DFT results

Crystal  Space group  Case  Method  Remark  Result  measured
CuS4Se4Zr4  F-43m, No. 216  (001) face, 5.2 Å film  HSE06 hybrid DFT  -  density of states within about 0.2 eV of the Fermi level 0.326 states/eV per atom  -
Au2EuGe2  I4/mmm, No. 139  -  DFT (PBEsol)  doubtful  density of states within about 0.2 eV of the Fermi level 1.129 states/eV per atom  -
TaGeTe4  -  Bi substituting for Ge in a sheet, 1 in 6  DFT (PBEsol)  -  substitution energy 0.56 eV  -
Au3Cu2Zr3  P-62m, No. 189  -  DFT (PBEsol)  -  bulk modulus 149 GPa  -
GaKSe2  C2/c, No. 15  (001) face, 16.1 Å film  optB88-vdW  -  calculated smallest direct gap 2.502 eV  -
MnNa2Se4Sn  I-4, No. 82  gallium substitutional on tin, 1 in 4  PBEsol+U  doubtful  net spin moment of the cell 0.470 μB; largest spin moment on one atom 4.411 μB  -
InNi8Sn2  Immm, No. 71  (001) face, 16.4 Å film  PET-OMat-S (machine-learned potential)  -  surface energy 1.75 J/m²  -
Ca2PdSi3Zn4  P-4m2, No. 115  nickel substitutional on zinc (site 3 of 3), 1 in 12  HSE06 hybrid DFT  -  density of states within about 0.4 eV of the Fermi level 0.284 states/eV per atom  -
4H-lead iodide  -  sheet, 4 layers  r²SCAN+rVV10  -  calculated band gap 2.67 eV  PbI2 (P63mc): optical gap = 2.58 eV (nanostructure, 3 layers, 3 nm, 4 K, exciton photoluminescence peak wavelength)
AgAu8In2  Immm, No. 71  (001) face, 11.8 Å film  HSE06 hybrid DFT  doubtful: it includes the strain energy of another functional's geometry  surface energy 0.84 J/m²  -
HfS4Sn  P3m1, No. 156  neutral hafnium-on-tin antisite (site 1 of 2), 48-atom cell, from the pure elements  r²SCAN+D3(BJ)  -  formation energy -3.29 eV  -
FeCo4Ni7  P-1  (001) surface, 18.0 Å film  DFT (PBEsol)  -  density of states within about 0.2 eV of the Fermi level 1.097 states/eV per atom; spin polarisation near the Fermi level -69.73 %; largest spin moment on one atom 2.722 μB  -